Simulation summary

KAg2SbS4 in I-42m / r2SCAN+rVV10 / magnetic moment: 0.00 μ_B/atom
ZnGeAsP in I2_12_12_1 / r²SCAN / magnetic moment: 0.00 μ_B/atom
SnPbHf6 in Pm-3 / r²SCAN / volume per atom: 21.9 A^3/atom
MgKI3 in R-3c / r2SCAN+rVV10 / volume per atom: 37.0 A^3/atom
Hf4KCN4 in R-3m / r²SCAN / E_f: -1.59 eV atom⁻¹
PbMg2Xe in R-3m / r²SCAN / volume per atom: 44.7 A^3/atom
InCsBr2 in P4/mmm / vdW-DF-cx / computed E_gap: 1.36 eV
ZrGe in Fm-3m / r²SCAN / volume per atom: 20.5 A^3/atom
RuCeC2 in Amm2 / r²SCAN / computed E_gap: 0.00 eV
CoBe3 in Pm-3m / r²SCAN / E_f: -0.17 eV atom⁻¹
Zr2SiAs3 in P-4m2 / r²SCAN / crystal density: 6.49 g/cm³ / E_coh per atom: 5.01 eV atom⁻¹ / density of states at the Fermi level: 0.262 per eV per atom
RbGeBrF3 in P1 / r²SCAN / volume per atom: 21.3 A^3/atom
Si2O9P2 in C2/m / r²SCAN / E_f: -2.56 eV atom⁻¹
AlRuLa2 in Fm-3m / GGA-PBEsol / E_f: -0.10 eV atom⁻¹
ZnGeAs2 in Pna2_1 / r2SCAN+rVV10 / volume per atom: 22.3 A^3/atom [measured: ZnGeAs2 (I-42d): volume = 22.40 Å³/atom (diffraction)]
Nb3Pb2CsO10 in P4/mmm / r²SCAN / volume per atom: 15.1 A^3/atom
RbSbSe2 in C2/c / DD-r2SCANH with spin-orbit coupling / DD-r2SCANH minimum direct gap minus fundamental gap: 0.06 eV
Al2CaC2 in P-3m1 / r2SCAN, averaged at 300 K / average hole effective mass: 0.79 m0
ZnMgLa in P-62m / anisotropic Eliashberg theory in PBEsol / superconducting critical temperature Tc (anisotropic Migdal–Eliashberg): 1.3 K
Ga2TeSe2 in I4_1md / r2SCAN+rVV10 / crystal density: 4.99 g/cm³ / E_compound − E_competing phases: -10 meV per atom / E_coh per atom: 3.39 eV atom⁻¹
KBiI4O12 in P2_12_12 / HSE / computed minimum direct band gap: 4.10 eV / computed Eg^SOC: 3.68 eV
BeFe4CrTi2 in P4/mmm / r²SCAN / r2SCAN resistivity of a square wire of width 8 nm at 300 K: 69.3 micro-ohm cm
1T-RhTe2 in P-3m1 / r2SCAN+rVV10 / volume per atom: 24.1 A^3/atom [measured: RhTe2 (Pa-3): volume = 22.27 Å³/atom (diffraction)]
ICl in P2_1/c / rev-vdW-DF2 / volume per atom: 33.4 A^3/atom [measured: volume = 35.72 Å³/atom (diffraction)]
KC2O3F3 in P1 / r²SCAN / E_f: -1.79 eV atom⁻¹
Ni3Rb2S4 in Fmmm / r²SCAN / volume per atom: 22.3 A^3/atom
GaMg2Li in I4/mmm / r²SCAN / computed E_gap: 0.00 eV
Zn4CaO5 in I-4 / r²SCAN / crystal density: 4.99 g/cm³ / E_compound − E_competing phases: 56 meV per atom / E_coh per atom: 4.11 eV atom⁻¹
Ti3CAs in Cmcm / r²SCAN / volume per atom: 13.7 A^3/atom
CoNiP in F-43m / r²SCAN / largest atom-resolved magnetic moment: 0.75 Bohr magnetons / saturation magnetization: 0.00 T / magnitude of the spin polarization at the Fermi level: 0.0 % / magnetic energy difference ΔE = E_other − EFM (lowest-energy other order): -19 meV per magnetic atom
VZnKO4 in Cc, start: HSE06 / GW (G0W0@HSE06) / computed E_gap: 6.42 eV
YNaS2 in R-3m, temperature: 300 / Boltzmann equation in r2SCAN / Tr(κL)/3 (r2SCAN, T = 300 K): 4.7 W/m·K / smallest eigenvalue of the κL tensor at 300 K (r2SCAN-BTE): 2.41 W/m·K / κL,max/κL,min at 300 K (r2SCAN, BTE): 2.45 / mean ratio of phonon line width to phonon frequency at 300 K (DFT-BTE, r2SCAN): 1.6 % / wave-like tunneling fraction of the lattice thermal conductivity at 300 K from the Boltzmann transport equation with r2SCAN: 2 %